Simulation summary

r²SCAN gives ordered ScMg0.5Zn1.5 [P-3m1] a phonon-limited resistivity at 300 K along the best direction in r2SCAN of 32.47 μΩ cm, a ratio of the highest to the lowest resistivity by direction in r2SCAN of 1.00, a phonon-limited resistivity at 77 K by Ziman's formula in r2SCAN of 5.18 μΩ cm, a rise of the phonon-limited resistivity with temperature at 300 K in r2SCAN of 0.363 % per K, a Drude lifetime of the electrons at 300 K in r2SCAN of 12.0 fs and a plasma energy in r2SCAN of 3.54 eV.

Boltzmann equation in PET-OMat, on a structure that the potential relaxed and DFT didn't gives MnCoGe [P6_3mc] (temperature: 600) a mean width of the phonons, as a share of their frequency, at 600 K by the Boltzmann equation in a learned potential of 5.99 %, a share of the lattice thermal conductivity that is tunnelling between modes at 600 K by the Boltzmann equation in a learned potential of 10.05 %, a share of the heat-carrying phonons' scattering that is by four-phonon collisions at 600 K by the Boltzmann equation in a learned potential of 18.9 % and a free path beyond which half of the heat is carried at 600 K by the Boltzmann equation in a learned potential of 4.8 nm.

r²SCAN predicts that Mg2Mn6CN [P4/mmm] has a shear modulus of 78 GPa and a Young's modulus of 187 GPa.

r²SCAN gives Sc4GeS3 [R-3m] (spin-orbit: if heavy) a logarithmic mean energy of the phonons that couple in r2SCAN, with any correction for spin-orbit coupling of 18.4 meV, a London penetration depth without defects in r2SCAN, with any correction for spin-orbit coupling of 65 nm, a coherence length without defects of 317 nm, a spread of the superconducting gap over the Fermi surface in r2SCAN, with any correction for spin-orbit coupling of 95 % and a product of λ and the phonons' mean square energy in r2SCAN, with any correction for spin-orbit coupling of 251 meV².

r2SCANh gives Zn2Zr3O8 [P6_3mc] a static permittivity of 19.4.

the Bethe-Salpeter equation for an X-ray absorption spectrum (on r2SCAN's bands) predicts that indium(III) fluoride (InF3) [R-3c] has a cross-section at the first peak of the F K edge by the Bethe-Salpeter equation of 1.30 Mb.

AMSET without the carriers' screening of phonons (r2SCAN's bands fitted to HSE06's, with spin-orbit coupling) gives Bi2OSe2 [P4/nmm] a mobility of holes at 600 K by AMSET of 55 cm²/(V s), a peak power factor with holes at 600 K by AMSET of 16.2 μW/(cm K²), a Seebeck coefficient with 10¹⁹ holes per cm³ at 600 K by AMSET of 303 μV/K, a peak figure of merit with holes at 600 K for an assumed lattice of 0.68, a mobility of holes at 600 K by AMSET along the second-best axis of 82 cm²/(V s) and a rate at which polar phonons scatter holes in the pure crystal at 600 K of 147.6 per ps.

MPB, on r2SCAN with the gap of HSE06 gives HgTeO4 [C2/c] (gap: HSE06) a shortest wavelength at which a waveguide's dispersion is anomalous of 676 nm.

r2SCAN+rVV10 gives ScInS3 [Fddd] a net moment of 0.00 μB per atom.

r²SCAN predicts that Y2Ti2Co15 [R-3m] has a volume of 13.0 Å³ per atom.

r²SCAN predicts that UTi3Tc4 [Pmmm] has a net moment of 0.00 μB per atom.

r²SCAN gives yttrium disilicide (YSi2) [Cmmm] a bulk modulus of 87 GPa.

PBE0 predicts that CaGe(PO4)2 [C2/c] has a volume of 11.7 Å³ per atom. As measured, CaGe(PO4)2 (C2/c) has a volume of 11.48 Å³/atom (293 K, diffraction).

Meep, on r2SCAN predicts that TaNb2Au [Cmmm] has a contrast of the mask's dense lines of 91.0 % and a mask's difference in best focus between two pitches of 11.3 nm.

r²SCAN gives a Ni12Pt3Al(112) slab [P4/mmm] a work function of 4.69 eV.

r²SCAN gives NaIn(CO3)2 [R-3] (remark: without LO-TO splitting) a top optical phonon of 1419 cm⁻¹.

phonons at Γ and the response to a field (r2SCAN) predicts that Zn2Ge3O8 [P4_332] has a static permittivity, as AMSET was given it of 9.6 and a polar phonon's effective energy of 74 meV.

r²SCAN gives VBO4 [C222_1] an energy of formation of -2.48 eV per atom.

r²SCAN gives Pb3ZnTa2O9 [Cm] a calculated least direct gap of 3.23 eV.

r²SCAN predicts that Sr3V3Sb2O14 [P-1] (remark: the magnetic order is undecided) has a net moment of 0.05 μB per atom.

linear response in r2SCAN gives SrSi6 [Cmcm] an electron-phonon coupling λ of 0.47.

a learned potential, in random cells that it relaxed and DFT didn't gives AgMg2GaS4 [I-42m] (pair: Ag Mg) an ordering energy by a learned potential, in cells that it relaxed and DFT didn't of 38 meV per atom.

r2SCAN+U+rVV10 predicts that MnVO4 [Cmcm] has a bulk modulus of 107 GPa.

HSE predicts that tetragonal diruthenium trisilicide has a calculated least direct gap of 0.87 eV and a calculated band gap with spin-orbit coupling of 0.86 eV. In the lab, it shows a band gap of 0.44 eV (tetragonal (high-temperature), high-temperature phase, from resistivity, resistivity vs temperature) and a band gap of 0.44 eV (high-temperature, thermal gap).

r2SCAN+rVV10 gives kesterite CZSiS a lattice thermal conductivity along a at 300 K by the Boltzmann equation in r2SCAN of 6.99 W/(m K), a lattice thermal conductivity along b at 300 K by the Boltzmann equation in r2SCAN of 6.99 W/(m K), a lattice thermal conductivity along c at 300 K by the Boltzmann equation in r2SCAN of 7.05 W/(m K), a free path beyond which half of the heat is carried at 300 K by the Boltzmann equation in r2SCAN of 167.7 nm, a mean lattice thermal conductivity with one isotope of each element at 300 K by the Boltzmann equation in r2SCAN of 7.07 W/(m K) and a share of the heat-carrying phonons' scattering that is by four-phonon collisions at 300 K by the Boltzmann equation in r2SCAN of 12.2 %.

r²SCAN gives ZnBeS2 [R3m] a shear modulus of 47 GPa and a Young's modulus of 119 GPa.

r2SCAN+rVV10 gives AgCdGaTe3 [Cc] a net moment of 0.00 μB per atom.

r²SCAN predicts that ScMgMo [P4/nmm] has a shear modulus of 47 GPa and a Young's modulus of 117 GPa.

r²SCAN predicts that Mn3Sn2 [Pnma] (remark: the magnetic order is undecided) has a largest atomic moment of 3.72 μB, a magnetisation of 1.34 T, a size of the spin polarisation at Fermi level of 51 % and a lead of parallel spins over the best other order of 2 meV per magnetic atom. Experiment gives it an ordered moment of 2.3 μB (powder, for Mn, neutron diffraction at low temperature).

optB86b-vdW gives Ba4O3 [Pm-3m] a volume of 24.3 Å³ per atom.

Boltzmann equation in r2SCAN+rVV10 gives La2GaTe [Cmcm] a share of the lattice thermal conductivity that is tunnelling between modes at 300 K by the Boltzmann equation in r2SCAN of 2.64 % and a mean width of the phonons, as a share of their frequency, at 300 K by the Boltzmann equation in r2SCAN of 1.60 %.

r²SCAN gives Sc3Ti2Si3 [P6_3/mcm] (remark: the magnetic order is undecided) a largest atomic moment of 0.68 μB, a magnetisation of 0.17 T, a size of the spin polarisation at Fermi level of 13 % and a lead of parallel spins over the best other order of 0.0 meV per magnetic atom.